{"compound": "YInO3", "space_group": "R3c", "method": "r²SCAN+rVV10", "computed energy gap [eV]": 3.26, "experiment": "YInO3 (P63cm): band gap = 3.8 eV (powder, diffuse reflectance edge)"}
{"compound": "YMn4Pd3O12", "space_group": "Im-3", "method": "PBE+U", "maximum atom-resolved spin moment [Bohr magnetons]": 3.750}
{"compound": "gamma′-Fe3NiN", "system": "+1.5% uniaxial strain along [110]", "method": "DFT-PBEsol", "mass density [g/cc]": 7.648, "average nearest-neighbor distance [Å]": 2.017, "minimum distance from Ni to its nearest neighbors [Å]": 2.617, "maximum distance from Ni to its first-shell neighbors [Å]": 2.677, "strain averaged over the two transverse directions [%]": -0.497}
{"compound": "InSe", "system": "2D slab", "method": "PBE0@PBE", "computed energy gap [eV]": 2.77}
{"compound": "Pb2YTaF12", "space_group": "C222", "method": "PET-MAD-S 1.6 (machine-learned potential)", "softest optical mode frequency at q = 0 (negative if unstable) [cm⁻¹]": -25.83}
{"compound": "Pt2GeSi", "space_group": "P21/m", "system": "-0.5% biaxial strain in the (001) plane", "method": "DFT-r2SCAN", "N(E) within ~0.2 eV of EF [states/eV per atom]": 0.226}
{"compound": "Mg8S4Se3Te", "space_group": "P3m1", "method": "DFT-r2SCAN", "V/N [Å³ per atom]": 25.1}
{"compound": "CrOCl", "space_group": "P2/c", "method": "DFT (LDA)", "direction-averaged hole mass mh (harmonic mean) [m_e]": 2.046, "maximum atom-resolved spin moment [Bohr magnetons]": 2.858}
{"compound": "Fe4SeTe3", "space_group": "P4mm", "system": "-4.5% uniaxial strain along [100], other dimensions held", "method": "DFT (LDA)", "net magnetization [Bohr magnetons per atom]": 1.10}
{"compound": "Sr2ZrRuO6", "space_group": "P4/mmm", "method": "MACE-MPA-0 (machine-learned potential)", "remark": "not the ground state", "K0 [GPa]": 156}
{"compound": "Na2Re2AsP", "space_group": "P4mm", "method": "PET-OMat-S (machine-learned potential)", "c44 [GPa]": 27.29}
{"compound": "Pb2TiSnO6", "space_group": "I4mm", "system": "-0.5% biaxial strain in the (001) plane", "method": "MACE-MPA-0 (machine-learned potential)", "V/N [Å³ per atom]": 13.5}
{"compound": "Cs2SnPbCl6", "space_group": "P4/mmm", "method": "DFT-PBEsol", "E_form [eV/atom]": -1.51}
{"compound": "Al3NAs2", "space_group": "I-4m2", "method": "DFT-PBEsol", "Debye temperature (elastic) [K]": 445.6}
{"compound": "ZnSiP2", "space_group": "Pmn2_1", "method": "revPBE", "ΔE relative to the I-42d configuration [meV per atom]": 76.78}
{"compound": "Ga-I", "system": "+1% biaxial strain in the (100) plane, other dimensions held", "method": "DFT-PBEsol", "N(E) within ~0.2 eV of EF [states/eV per atom]": 0.216, "Fermi-surface average of vF [10⁵ m/s]": 7.872}
{"compound": "Cu2ZrP2", "space_group": "P-3m1", "system": "-1.2% uniaxial strain along [0001]", "method": "DFT-PBEsol", "V/N [Å³ per atom]": 14.9}
{"compound": "Pb4SeSTe2", "space_group": "P4/mmm", "method": "PET-OMAD-S (machine-learned potential)", "E_form [eV/atom]": -0.40}
{"compound": "W3Ta", "space_group": "P2/m", "system": "on the lattice of W3Mo", "method": "revTPSS", "N(E) within ~0.2 eV of EF [states/eV per atom]": 0.335, "Fermi-surface average of vF [10⁵ m/s]": 7.990}
{"compound": "Ba3V3Tl2", "space_group": "P63/mmc", "method": "DFT-PBE", "V/N [Å³ per atom]": 32.0}
{"compound": "MgIn2HfO6", "space_group": "P-3m1", "method": "MACE-MPA-0 (machine-learned potential)", "c44 [GPa]": 46.21, "νH": 0.369, "polycrystalline longitudinal elastic wave velocity vl [km s⁻¹]": 5.533, "S-wave velocity of the polycrystalline material [km s⁻¹]": 2.520, "Debye temperature (elastic) [K]": 359.7}
{"compound": "Co2MnTi", "space_group": "Fm-3m", "method": "DFT-PBEsol", "V/N [Å³ per atom]": 11.9}
{"compound": "WS2", "system": "2D slab, +1.6% biaxial strain in its plane", "method": "HSE06@PBE", "computed smallest direct gap [eV]": 2.084}
{"compound": "PbZnI4", "space_group": "P3m1", "method": "PET-OMat-S+D3(BJ) (machine-learned potential)", "Hill shear modulus [GPa]": 5.13, "Young's modulus (Voigt–Reuss–Hill average) [GPa]": 13.90, "c11 [GPa]": 28.97, "c12 [GPa]": 19.74, "c13 [GPa]": 7.04, "c33 [GPa]": 22.61}